Tl2Te5 in No. 87 was studied in HSE06 hybrid DFT, where its calculated energy band gap equals 0.7 eV.
CaAg2Se2 in No. 139 was studied in HSE12s, where its calculated energy band gap equals 1.1 eV.
Within HISS, OsGa in No. 221 is found to have a calculated energy band gap of 0.0 eV.
Within rMS-RPBEl, TiAg in No. 51 is found to have a calculated energy band gap of 0.0 eV.
Within HSEsol+SOC, SrNiGeN in No. 129 is found to have a calculated energy band gap of 0.0 eV.
SrGe2BrCl5 in No. 8 was studied in HSE06 hybrid DFT (remark: doubtful: the cells may differ in a second way, such as a distortion that only some of them made, so their differences needn't come from the stated change), where its calculated energy band gap equals 3.6 eV.
Within rVV10, BiGa3Te6 in No. 160 (on the lattice of BiSb3Te6) is found to have a calculated energy band gap of 0.0 eV.
Within r2SCAN+rVV10, LaRu2As2 in No. 139 is found to have a calculated energy band gap of 0.0 eV. Measurements on it find a band gap of 0 eV (a metal, no gap).
NaSmO2 in No. 141 was studied in HISS, where its calculated energy band gap equals 0.0 eV.
Within HISS+SOC, Ba3Hf2SnO9 in No. 164 is found to have a calculated energy band gap of 6.8 eV.
Within r2SCAN meta-GGA, PtO2 (platinum dioxide) in No. 205 (remark: doubtful: the gap is so narrow that the bands may be crossed or inverted) is found to have a calculated energy band gap of 0.1 eV. Experimentally, PtO2 (P-3m1) has a band gap of 1.8 eV (nanostructure, quoted from Jin et al.).
Within HSEsol, Pd3In in No. 221 (+1.6% uniaxial strain along [110]) is found to have a calculated energy band gap of 0.0 eV.